DFT results

WSSe (P-6m2, no. 187) by PBE+D3(BJ) -> calculated bandgap 0.9 eV; vs observed: WSSe (P3m1): optical gap = 1.84 eV (film, 1 layer, photoluminescence band centre)
rock-salt ZrN (Fm-3m, no. 225) by r²SCAN (remark: without LO-TO splitting) -> highest phonon wavenumber at q = 0 (without LO–TO splitting) 487 cm-1